Computed values

crystal; space group; system; functional; remark; result; lab value
monoclinic GaLuO3; Cm; -; MACE-MPA-0+D3(BJ) (machine-learned potential); doubtful: the cells may differ in a second way, such as a distortion that only some of them made, so their differences needn't come from the stated change; lowest zone-center optical phonon frequency (negative if imaginary) 78.65 cm-1; -
tetragonal EuSn3; P4/mmm; -; PBEsol; -; "DOS within ~0.4 eV of E_F 0.941 states/eV per atom; max. atomic spin moment m_s 6.721 Bohr magnetons"; -
ZnSiN2; P-6m2; -; vdW-DF-cx; -; volume 11.5 A^3/atom; -
orthorhombic PdCo3GeSi; Pmma; -; MACE-MPA-0 (machine-learned potential); -; "polycrystalline shear modulus in the Voigt-Reuss-Hill approximation 65.93 GPa; Hill-averaged Young's modulus 177.2 GPa; isotropic Poisson ratio (VRH) 0.344; polycrystalline longitudinal elastic wave velocity v_l 5.663 km s⁻¹; transverse elastic wave velocity in the polycrystal 2.764 km s⁻¹; Debye temperature from elastic constants 400.3 K"; -
YAl4N5; I4/m; -; PET-OMAD-S (machine-learned potential); -; lowest zone-center optical phonon frequency (negative if imaginary) -169.6 cm-1; -
C; -; two-dimensional crystal, under an in-plane biaxial strain of -1.2%; CHGNet 0.3.0 (machine-learned potential); -; lowest zone-center optical phonon frequency (negative if imaginary) 398.5 cm-1; -
WVTe4; -; sheet, on the lattice of WMoTe4; PBEsol; -; work function Φ 4.90 eV; -
Ca2Cd2SbAsI2; Fmm2; +3.6% shear strain between [001] and [100]; PBE0@PBE; -; computed band gap 2.38 eV; -
YLuGa2O6; I-42m; at 10 GPa; PBE; -; "lattice constant a 5.282 Å; c lattice constant 7.570 Å; ρ 7.853 g cm⁻³; average nearest-neighbour interatomic distance 1.997 Å; minimum distance from Ga to its nearest neighbors 1.892 Å; maximum first-shell bond length around gallium 1.953 Å"; -
Cu; Fm-3m; -; PBEsol; -; "DOS within ~0.2 eV of E_F 0.310 states/eV per atom; avg. Fermi velocity v_F 10.70 10⁵ m/s"; -
hexagonal AuInTe2; P-6m2; P = 0.5 GPa; LDA; -; ΔV/V_0 -1.237 %; -
Sr2CuTeO6; I4/m; +1.6% biaxial strain in the (001) plane; r²SCAN; -; "max. atomic spin moment m_s 0.685 Bohr magnetons; E_strain 4.009 meV/atom; mean in-plane stress (negative in compression) 3.229 GPa"; unstrained Sr2CuTeO6 (tetragonal double perovskite, I4/m): ordered moment = 0.69 μB (powder, for Cu, 1.5 K, neutron diffraction)
cubic Ca3GeO; Pm-3m; in the Ca3PbO lattice; PBEsol; -; "average nearest-neighbour interatomic distance 2.602 Å; avg. NN distance at the Ge site (12 neighbors) 3.398 Å"; -
monoclinic Sn5Si7; Cm; -; PET-MAD-S 1.6 (machine-learned potential); -; volume 25.8 A^3/atom; -
orthorhombic Pb2ZrNbO6; Pmm2; -; PBE; -; volume 14.5 A^3/atom; -
monoclinic ordered Mg0.25Cd0.25Zn0.5O; C2; C2 site ordering; LDA; -; electron band mass 0.18 m₀; -
trigonal ordered Cd0.25Hg0.25Zn0.5S; P3m1; -; r²SCAN; -; formation energy from the elements -0.72 eV per atom; -
Sr6GaAs5; P63/mcm; -; PET-OMAD-S (machine-learned potential); -; volume 33.3 A^3/atom; -
rhombohedral ScAlO3; R32; -; PBE0; -; computed minimum direct band gap 7.096 eV; -
MnNiCl4; -; sheet; HSE06; -; max. atomic spin moment m_s 4.448 Bohr magnetons; -
rhombohedral SrAl2HfO6; R32; -; PBEsol; -; volume 10.2 A^3/atom; -
Ba2MnVO6; P4/mmm; -; r²SCAN; -; magnetic moment per atom 0.40 Bohr magnetons per atom; -
cubic Cs2PbF6; Fm-3m; -; PBE+D3; -; electron band mass 1.36 m₀; -
hexagonal WS2; P63/mmc; biaxially strained by +3% in the (0001) plane, cell otherwise fixed; PBE+D3(BJ); -; "E_strain 28.18 meV/atom; mean in-plane stress (negative in compression) 8.130 GPa"; -